Q: What does HSEsol give for α-B2O3?
A: The V/N is 9.0 Å³/atom.
As measured, it has a volume of 9.05 Å³/atom (diffraction).

Task: estimate the r2SCAN+rVV10 result for BiHSe2O6 (space group Cc).
Answer: total magnetic moment per atom 0.00 μ_B/atom

Task: estimate the PBEsol ΔSCF, scaled to measurement result for LuSrBaSi2O2S4F3 (space group P-4m2).
Answer: estimated energy of the first Ce³⁺ 4f–5d absorption band 2.71 eV

Q: What does r2SCAN meta-GGA give for the (10-1) surface of BeAl2SiO6 (space group P21/c)?
A: The γ_surf is 1.46 J/m².

Q: What does BEEF-vdW, on RPBE's structures give for a (0001)-oriented surface of InTiB (space group P-6m2) (slab: large)?
A: The CO adsorption energy (BEEF-vdW) is -0.06 eV.

Task: estimate the r2SCAN meta-GGA result for a (0001)-oriented surface of Au2WV2C2 (space group P63/mmc).
Answer: workfunction 4.35 eV

Q: What does r2SCAN+rVV10 give for Ti3Bi2Na2O10 (space group Pc)?
A: The density ρ is 6.12 g/cm^3, the formation energy with respect to competing phases is 8 meV atom⁻¹ and the E_coh is 5.54 eV atom⁻¹.

Q: What does r2SCAN+rVV10 give for CaPbGeO4 (space group Pnma) (remark: with spin-orbit coupling)?
A: The formation energy with respect to competing phases is 43 meV atom⁻¹.

Task: estimate the HSE06 hybrid DFT result for Ti4ZrScZn12O7N11 (space group Pm).
Answer: total magnetic moment per atom 0.00 μ_B/atom

Task: estimate the HSE06 hybrid DFT result for MoTaO4 (space group P-421m).
Answer: calculated smallest direct band-gap energy E_g,dir 2.08 eV and density ρ 7.99 g/cm^3

Q: What does r2SCAN meta-GGA give for Cu2LaKSb2S6 (space group Pmn21)?
A: The total magnetic moment per atom is 0.00 μ_B/atom.

Task: estimate the r2SCAN meta-GGA result for Pt2NiCoFe2 (space group Fdd2).
Answer: E_f -0.20 eV atom⁻¹

Q: What does r2SCAN+rVV10 give for PdLa32Te23 (space group I-4) (non-spin-polarized)?
A: The E_f is -1.50 eV atom⁻¹.

Q: What does r2SCAN meta-GGA give for Mg63Zn8SnN48 (space group P1)?
A: The E_f is -0.76 eV atom⁻¹.

Task: estimate the r2SCAN meta-GGA result for PdLa2Ge6 (space group Cmce).
Answer: density ρ 6.97 g/cm^3, formation energy with respect to competing phases -2 meV atom⁻¹, E_coh 4.57 eV atom⁻¹ and D(E_F) 0.23 per eV per atom
When PdLa2Ge6 (La2AlGe6 type, C2/m) is measured, the density is 7.09 g/cm³ (single crystal, X-ray density, single-crystal X-ray diffraction).

Task: estimate the r2SCAN meta-GGA result for Ac3GeS2 (space group C2/c).
Answer: E_f -1.91 eV atom⁻¹

Q: What does r2SCAN meta-GGA give for Nb8Pb9S16F18 (space group P-3) (remark: the magnetic order is undecided)?
A: The total magnetic moment per atom is 0.13 μ_B/atom.

Q: What does r2SCAN+rVV10 give for the (10-17) surface of Ga2TeSe (space group P63mc) (remark: may be polar)?
A: The γ_surf is 0.60 J/m².

Q: What does r2SCAN meta-GGA give for VNb3O10 (space group Imm2)?
A: The E_f is -2.75 eV atom⁻¹.

Q: What does r2SCAN meta-GGA give for the (130) surface of Mg5O4Te (space group C2) (remark: may be polar)?
A: The γ_surf is 0.76 J/m².

Task: estimate the r2SCAN meta-GGA result for a (10-11)-oriented surface of WZr15N16 (space group P-3m1).
Answer: γ_surf 1.97 J/m²

Q: What does DD-r2SCANH with spin-orbit coupling give for Ba7Sr6Hg(O2)14 (space group P-1)?
A: The calculated band gap is 4.74 eV.

Q: What does r2SCAN meta-GGA give for a (001)-oriented surface of NiCo2W2TaB3 (space group P21/c) (non-spin-polarized)?
A: The workfunction is 4.26 eV.

Task: estimate the r2SCANh result for Ir15Pd2Ag15S32 (space group Pm).
Answer: calculated E_g^SOC 0.71 eV, density ρ 7.65 g/cm^3 and formation energy with respect to competing phases 24 meV atom⁻¹